DFT results

Q: What does r²SCAN give for orthorhombic AuKO4Pt [Pnma, #62]?
A: The volume per atom is 16.0 A^3/atom.

In experiments on LaPd5 (P6/mmm), the volume is 17.97 Å³/atom (diffraction).
Task: estimate the r²SCAN result for orthorhombic LaPd5 [Cmmm, #65].
Answer: volume per atom 17.4 A^3/atom